First-principles data

orthorhombic Zr<sub>2</sub>Ru (space group Cmcm) | r2SCAN meta-GGA | shear elastic modulus: 66.7 GPa | Young's modulus of elasticity: 173 GPa | Poisson ratio: 0.29 | ρ: 8.23 g/cm3 | B: 139 GPa | elastic anisotropy index Aᵁ: 0.33
orthorhombic indium orthophosphate (space group Pnma) | r2SCAN meta-GGA | shear elastic modulus: 55.4 GPa | Young's modulus of elasticity: 141 GPa | Poisson ratio: 0.27 | ρ: 4.67 g/cm3 | B: 100 GPa | elastic anisotropy index Aᵁ: 0.22 [experiment: InPO4 (Cmcm): density = 4.9 g/cm³, bulk modulus = 97 GPa (powder, synchrotron XRD in a diamond anvil cell)]